| compound | symmetry | system | expt. | functional | result |
|---|---|---|---|---|---|
| PbSeO3 | P21/m | - | a = 4.544, b = 5.514, c = 6.634 Å (single crystal, single-crystal X-ray diffraction, on the paper's own axes), density 7 g/cm³ (monoclinic, 298 K) | GGA-PBE | lattice parameter a 4.600 Å; cell length b 5.673 Å; lattice parameter c 6.794 Å; ρ 6.567 g/cc; mean NN distance 1.880 Å; angle β between the conventional lattice vectors a and c 107.6 deg |
| InGa3Al2P6 | Pmm2 | Pb substituting for Al, 1 in 4 | - | GGA-PBEsol | lattice parameter a 3.960 Å; cell length b 11.79 Å; lattice parameter c 5.583 Å; ⟨d⟩ from the doped site to its 4 NNs 2.653 Å; per-atom volume change ΔV/V0 3.296 % |
| As (arsenic) | - | substitutional tellurium impurity in a sheet, +2% in-plane biaxial strain, 1 in 32 substituted | - | LDA | lattice parameter a 3.792 Å; cell length b 4.348 Å; distance between the outermost atomic planes 2.764 Å; ⟨d⟩ from the doped site to its 3 NNs 2.724 Å; relative change in area per atom 0.000 % |
| O6 Si2 Sn1 | C222, no. 21 | - | - | GGA-PBEsol | lattice parameter a 5.213 Å; cell length b 9.537 Å; lattice parameter c 5.867 Å; ρ 3.084 g/cc; mean NN distance 1.652 Å; average distance from Si to its 4 nearest neighbors 1.618 Å |
| WMoTe4 | P-6m2 | - | - | rVV10 | lattice parameter a 3.598 Å; lattice parameter c 14.24 Å |
| magnesium zinc oxide MgZn2O3 | Cm, no. 8 | - | - | GGA-PBE | lattice parameter a 11.94 Å; cell length b 3.300 Å; lattice parameter c 7.752 Å; ρ 4.562 g/cc; mean NN distance 1.992 Å; angle β between the conventional lattice vectors a and c 104.4 deg |
| magnesium cadmium zinc oxide Mg2CdZn2O5 | Cm, no. 8 | - | - | r²SCAN | lattice parameter a 10.92 Å; cell length b 3.288 Å; lattice parameter c 8.108 Å |
| Mg1 S4 Te2 Zn5 | P3m1, no. 156 | - | - | GGA-PBEsol | lattice parameter a 3.970 Å; lattice parameter c 19.86 Å |